| Crystal | Space group | Case | experiment | Functional | Remark | Highest zone-center phonon [cm⁻¹] |
|---|---|---|---|---|---|---|
| B1 CdO | - | under uniaxial strain of -2.4% in the [001] direction | unstrained CdO (rocksalt, Fm-3m): highest zone-centre phonon = 262 cm⁻¹ (infrared measurements) | AM05 | without LO-TO splitting | 319 |
| Y6TeS12 | R-3 | - | - | PET-OMat-S (machine-learned potential) | without LO-TO splitting | 319 |